DFT results

formula; space group; case; theory; remark; result; experimental value
B2 TiAl; Pm-3m; -; PBEsol; -; mean atomic volume 16 A^3/atom; -
Ra1 Te3; P-42₁m; -; PBEsol+SOC; -; B0 30 GPa; -
Y2ZnIn; P4/mmm; +2.4% uniaxial strain along [001]; LAK; -; mean atomic volume 26 A^3/atom; -
Cd6 S3 Se2 Te1; R3m; -; PET-OMat-S (machine-learned potential); -; mean atomic volume 29 A^3/atom; -
N2 O3 Y4; C2/m; -; r2SCAN; -; enthalpy of formation -2.8 eV/atom; -
Au2 Ge2 Y1; I4/mmm; lattice fixed to that of YPd₂Ge₂; r2SCAN; -; calculated band gap 0.0 eV; -
ordered W₀.₇₅Mo₀.₂₅C; Amm2; -; PBEsol; -; enthalpy of formation -0.2 eV/atom; -
As3 S1 Sc4; Cmmm; under biaxial strain of -2% in the (001) plane; r2SCAN; -; "maximum first-shell Sc–neighbour separation r_max 2.699 Å; out-of-plane strain normal to (001) 1.213 %"; -
Al3 Cu1 Ti2; Pm; -; PET-OMat-S (machine-learned potential); -; B0 104 GPa; -
Al1 Rh2 Zn1; Fm-3m; uniaxially strained by +2% along [001], zero transverse strain; PBEsol; -; calculated band gap 0.0 eV; -
Fe1 Mn2; C2/c; -; HSE06; without LO-TO splitting; highest phonon wavenumber at q = 0 (without LO–TO splitting) 338 cm-1; -
GeSi3; R3m; +1.6% biaxial strain in the (0001) plane; LDA; -; mean atomic volume 21 A^3/atom; -
Al1 Ga1 N4 Sc2; R3m; -; r2SCAN+D3(BJ); -; hole effective mass mh* harmonically averaged over directions 0.686 mₑ; -
Si3GeTe4I4; P1; -1.5% biaxial strain in the (010) plane; r2SCAN+rVV10; -; calculated band gap 0.9 eV; -
Bi2 S2 Se1; Immm; -; TASK; -; hole effective mass mh* harmonically averaged over directions 0.283 mₑ; -
Ti2Pt2GeSi; R3m; -; GW (G0W0 from r2SCAN); -; calculated band gap 1.4 eV; -
Ag1 Ca2 Zn1; P4/mmm; -; PET-OMat-S (machine-learned potential); -; enthalpy of formation -0.3 eV/atom; -
CsRbLi4BiSb; Pmm2; -; AM05; -; enthalpy of formation -0.5 eV/atom; -
Cs1 Ga1 Te2; C2; -; r2SCAN; -; hole effective mass mh* harmonically averaged over directions 0.916 mₑ; -
Ta3 W2; R-3m; -; HSE06; -; mean atomic volume 17 A^3/atom; -
Ag1 La1 Mg5; P4/mmm; -; PET-OMAD-S (machine-learned potential); -; "elastic modulus C44 23.18 GPa; maximum zone-centre vibrational frequency of the computational cell 226.0 cm-1; VRH Poisson's ratio 0.278; isotropic aggregate VP 4.322 km/s; polycrystalline shear wave velocity 2.397 km/s; ΘD (elastic) 272.2 K"; -
Ca1 Cu2 N1 Si2; I4/mmm; -; MACE-MPA-0 (machine-learned potential); -; mean atomic volume 15 A^3/atom; -
SeO2; C2/c; -; optPBE-vdW; -; mean atomic volume 16 A^3/atom; SeO2 (P42/mbc): volume = 14.58 Å³/atom (139 K, diffraction)
Al3 Au2 Cu1 Y3; P-62m; -; PBEsol; -; B0 99 GPa; -